Ca2 Hf3 O9 Pb1 (P4/mmm), at 4 GPa by PBE -> calculated band gap 2.9 eV
Cd1 O6 Y2 Zr1 (P21/c) by PBE -> lattice constant a 9.149 Å, lattice constant b 5.375 Å, lattice constant c 5.753 Å, density 5.606 g/cm³, mean distance to the nearest neighbour 2.158 Å, β of the conventional cell 91.20 °
Ge3 Hf3 N8 (R3) by PBE0@PBE -> calculated band gap 2.9 eV
Ba1 Nb3 O9 Sr2 (P4/mmm) by optB88-vdW (remark: doubtful) -> density of states within about 0.4 eV of the Fermi level 0.236 states/eV per atom
ordered GaP0.5Sb0.5 (P-4m2), +2.4% biaxial strain in the (001) plane by PBE -> lattice constant a 4.237 Å, lattice constant c 5.762 Å, density 4.690 g/cm³, mean distance to the nearest neighbour 2.523 Å, shortest distance from Sb to its first shell of neighbours 2.650 Å, longest distance from Sb to its first shell of neighbours 2.650 Å
Fe1 Ni2 Pt3 (Pmmm), +1.5% biaxial strain in the (001) plane by EAM (force field) -> energy relative to the unstrained cell 4.785 meV/atom, mean in-plane stress, positive in tension 4.049 GPa
BaGd (Pm-3m), -1% biaxial strain in the (001) plane by LDA -> mean Fermi velocity 1.355 10⁵ m/s, largest spin moment on one atom 6.838 μB, energy relative to the unstrained cell -0.549 meV/atom, mean in-plane stress, positive in tension 0.278 GPa
Ba2RuTaO6 (Fm-3m) by MACE-MPA-0 (machine-learned potential) -> shear modulus (Hill average) 69.13 GPa, Young's modulus (Hill average) 181.6 GPa, elastic constant C11 254.5 GPa, elastic constant C12 116.5 GPa, elastic constant C44 69.19 GPa, Poisson's ratio (Hill average) 0.314
spinel CuRh2Se4, +1.6% biaxial strain in the (001) plane, other dimensions held by MACE-MPA-0 (machine-learned potential) -> energy relative to the unstrained cell 6.052 meV/atom, mean in-plane stress, positive in tension 2.876 GPa
Sn3N4 (I-43d) by LDA -> calculated smallest direct gap 0.517 eV; vs measured: Sn3N4 (γ, spinel, Fd-3m): band gap = 1.55 eV
moissanite-6H (SiC) by revPBE -> calculated smallest direct gap 3.165 eV; vs measured: SiC (3C, F-43m): smallest direct gap = 6.0 eV (298 K)
Na1 Nb1 O3 (R3m) by HSE06 -> calculated band gap 3.7 eV; vs measured: Na1 Nb1 O3 (Pbcm): band gap = 3.4 eV (approximate typical value)
Mo1 Nb2 Se8 V1 (Pm) by PBEsol (remark: doubtful) -> density 6.739 g/cm³, mean distance to the nearest neighbour 2.492 Å, lattice constant a 5.588 Å, lattice constant b 3.325 Å, lattice constant c 12.79 Å, β of the conventional cell 90.27 °
Mn2Fe3Co3 (Pmm2), +1.2% uniaxial strain along [100] by MEAM (force field) -> energy relative to the unstrained cell 0.835 meV/atom, uniaxial stress, positive in tension 1.827 GPa
ordered Ga0.5Al0.5Sb (P-4m2), +1% uniaxial strain along [110] by PBE -> lowest optical phonon at the zone centre (negative if imaginary) 59.11 cm⁻¹
Mg2 O3 Zn1 (C2/m), -3% biaxial strain in the (010) plane by PET-OMAD-S (machine-learned potential) -> energy relative to the unstrained cell 20.44 meV/atom, mean in-plane stress, positive in tension -11.73 GPa
BaPbTi2O6 (Pmm2), +1.6% biaxial strain in the (010) plane by PBEsol -> calculated smallest direct gap 2.153 eV
tetragonal rutile SnO2 by CHGNet 0.3.0 (machine-learned potential) -> volume 13 Å³/atom; vs measured: volume = 11.92 Å³/atom (diffraction)
Ga7PAs6 (R3m), -3.6% biaxial strain in the (0001) plane by PBE+D3(BJ) -> mean electron mass 0.05 m_e
ordered Si0.5Ge2.5N4 (Pm), -3% biaxial strain in the (001) plane by r2SCAN -> energy relative to the unstrained cell 27.93 meV/atom, mean in-plane stress, positive in tension -12.50 GPa
Bi1 Pb2 S6 Sc1 (Fm-3m), on the lattice of ScPb2TaS6 by PBEsol -> density of states within about 0.2 eV of the Fermi level 0.450 states/eV per atom
WSSe (R3m), +1.5% biaxial strain in the (0001) plane, other dimensions held by SCAN -> calculated smallest direct gap 1.671 eV; vs measured: WSSe (alloy, P63/mmc): optical gap = 1.77 eV (1 layer, micro-photoluminescence peak)
Ge1 Si1 Ti1 (C2/c), +2% uniaxial strain along [001] by PBE -> lattice constant a 4.940 Å, lattice constant b 8.460 Å, lattice constant c 5.096 Å, density 5.362 g/cm³, mean distance to the nearest neighbour 2.616 Å, shortest distance from Ti to its first shell of neighbours 2.616 Å
marcasite-type RuAs2 (Pnnm) by GW (G0W0 from LDA) -> calculated band gap 0.7 eV; vs measured: optical gap = 0.8 eV (powder, 295 K, approximate, diffuse reflectance)